Task: estimate the SevenNet-l3i5 (machine-learned potential) result for Cs2AlH5 (P4/mmm) (remark: without LO-TO splitting).
Answer: highest phonon wavenumber at q = 0 (without LO–TO splitting) 1358 cm^-1

Q: What does LDA give for CdBi₂S₄ (R3̄m) (remark: without LO-TO splitting)?
A: The highest phonon wavenumber at q = 0 (without LO–TO splitting) is 278 cm^-1.

Task: estimate the HSEsol+SOC result for PtCuGaAl (F4̄3m) (remark: without LO-TO splitting).
Answer: highest phonon wavenumber at q = 0 (without LO–TO splitting) 267 cm^-1

Task: estimate the optPBE-vdW result for MgLa₂Te₄ (R3̄m) (remark: without LO-TO splitting).
Answer: highest phonon wavenumber at q = 0 (without LO–TO splitting) 207 cm^-1

Task: estimate the GGA-PBEsol result for Sr₃ZrTi₂O₉ (P3̄m1) (remark: without LO-TO splitting).
Answer: highest phonon wavenumber at q = 0 (without LO–TO splitting) 845 cm^-1

Task: estimate the SevenNet-0 (machine-learned potential) result for CdSr₂MoO₅ (Immm) (remark: doubtful: it relaxed to a cell whose proportions differ from the given one's by over 8%; without LO-TO splitting).
Answer: highest phonon wavenumber at q = 0 (without LO–TO splitting) 596 cm^-1

Q: What does GGA-PBEsol give for Cu₃NO₃Se (R3c) (remark: without LO-TO splitting)?
A: The highest phonon wavenumber at q = 0 (without LO–TO splitting) is 706 cm^-1.

Q: What does GFN1-xTB (tight binding) give for HfSi3C4 (Amm2) (remark: without LO-TO splitting)?
A: The highest phonon wavenumber at q = 0 (without LO–TO splitting) is 768 cm^-1.

Task: estimate the GGA-PBEsol result for NbRhNi₂ (P4/mmm) (remark: without LO-TO splitting).
Answer: highest phonon wavenumber at q = 0 (without LO–TO splitting) 249 cm^-1

Task: estimate the rev-vdW-DF2 result for Ta₂GeSeTe (P3m1) (remark: without LO-TO splitting).
Answer: highest phonon wavenumber at q = 0 (without LO–TO splitting) 269 cm^-1

Task: estimate the GGA-PBEsol result for Cs2TeCl2Br4 (I4/mmm) (remark: without LO-TO splitting).
Answer: highest phonon wavenumber at q = 0 (without LO–TO splitting) 249 cm^-1

Task: estimate the r²SCAN+D3(BJ)-ATM result for Cs2KHTe2O8 (C2/m) (remark: without LO-TO splitting).
Answer: highest phonon wavenumber at q = 0 (without LO–TO splitting) 1566 cm^-1

Task: estimate the MACE-MPA-0 (machine-learned potential) result for CsInAs (C2/m) (remark: without LO-TO splitting).
Answer: highest phonon wavenumber at q = 0 (without LO–TO splitting) 158 cm^-1

Q: What does rVV10 give for TaNbTe (P4mm) (remark: without LO-TO splitting)?
A: The highest phonon wavenumber at q = 0 (without LO–TO splitting) is 222 cm^-1.

Q: What does HSE give for MgYRh₂Ge₂ (P3̄m1) (remark: without LO-TO splitting)?
A: The highest phonon wavenumber at q = 0 (without LO–TO splitting) is 339 cm^-1.

Task: estimate the GGA-PBEsol result for MgIr2Sn2 (P-3m1) (remark: without LO-TO splitting).
Answer: highest phonon wavenumber at q = 0 (without LO–TO splitting) 301 cm^-1

Q: What does GGA-PBEsol give for Ag₆InSb (I4/mmm) (remark: without LO-TO splitting)?
A: The highest phonon wavenumber at q = 0 (without LO–TO splitting) is 143 cm^-1.

Q: What does PET-OMat-S (machine-learned potential) give for AgLuS₂ (R3̄m) (remark: without LO-TO splitting)?
A: The highest phonon wavenumber at q = 0 (without LO–TO splitting) is 272 cm^-1.

Q: What does GGA-PBEsol give for Ba₂HFBr₂ (P4̄m2) (remark: without LO-TO splitting)?
A: The highest phonon wavenumber at q = 0 (without LO–TO splitting) is 804 cm^-1.

Task: estimate the r²SCAN result for Li2InGaSe4 (I-42m) (remark: without LO-TO splitting).
Answer: highest phonon wavenumber at q = 0 (without LO–TO splitting) 417 cm^-1

When unstrained PdS (tetragonal PdS, P42/m) is measured, the highest zone-centre phonon is 400.1 cm⁻¹ (ceramic, 10 K, Raman scattering).
Q: What does GGA-PBEsol give for PdS (P63/mmc) (-2% biaxial strain in the (0001) plane) (remark: without LO-TO splitting)?
A: The highest phonon wavenumber at q = 0 (without LO–TO splitting) is 229 cm^-1.

Q: What does PET-MAD-S 1.6 (machine-learned potential) give for GaAlPSb (P3m1) (+3.38% shear strain between [0001] and [11-20]) (remark: without LO-TO splitting)?
A: The highest phonon wavenumber at q = 0 (without LO–TO splitting) is 414 cm^-1.

Q: What does r²SCAN give for TiAu₂ (P6/mmm) (remark: without LO-TO splitting)?
A: The highest phonon wavenumber at q = 0 (without LO–TO splitting) is 170 cm^-1.

Q: What does r²SCAN give for Sc₂BC₂ (I4/mmm) (biaxial ε_∥ = +1.5%, (001) plane) (remark: without LO-TO splitting)?
A: The highest phonon wavenumber at q = 0 (without LO–TO splitting) is 1342 cm^-1.

Task: estimate the r²SCAN result for Pd₄AuCuSn₂ (Pmmm) (biaxial ε_∥ = -1.5%, (001) plane) (remark: without LO-TO splitting).
Answer: highest phonon wavenumber at q = 0 (without LO–TO splitting) 204 cm^-1

Q: What does r²SCAN give for LiMgCoPb (F4̄3m) (remark: doubtful; without LO-TO splitting)?
A: The highest phonon wavenumber at q = 0 (without LO–TO splitting) is 319 cm^-1.

Task: estimate the rVV10 result for C₂₈H₃₂HgO₉ (C2) (remark: without LO-TO splitting).
Answer: highest phonon wavenumber at q = 0 (without LO–TO splitting) 3437 cm^-1

Q: What does PET-OMat-S (machine-learned potential) give for Ti₂PdNiSi₄ (Pm) (remark: without LO-TO splitting)?
A: The highest phonon wavenumber at q = 0 (without LO–TO splitting) is 395 cm^-1.

Task: estimate the HSE result for Pd₂Au₃In₂ (C2/m) (remark: without LO-TO splitting).
Answer: highest phonon wavenumber at q = 0 (without LO–TO splitting) 162 cm^-1

Task: estimate the SOGGA result for Ni₃AuC (Pm3̄m) (remark: without LO-TO splitting).
Answer: highest phonon wavenumber at q = 0 (without LO–TO splitting) 526 cm^-1

Task: estimate the PET-OMAD-S (machine-learned potential) result for ZnAl2SnN4 (Pm) (remark: without LO-TO splitting).
Answer: highest phonon wavenumber at q = 0 (without LO–TO splitting) 721 cm^-1

Task: estimate the r²SCAN result for MgAg₆Al (P4/mmm) (remark: without LO-TO splitting).
Answer: highest phonon wavenumber at q = 0 (without LO–TO splitting) 223 cm^-1